MnP-type IrSi (Pnma) / revPBE / unit cell dimension a 5.589 angstrom / lattice parameter b 3.284 angstrom / cell parameter along the c axis 6.331 angstrom [experimental value: a = 5.558, b = 3.211, c = 6.273 Å (diffraction, on the paper's own axes)]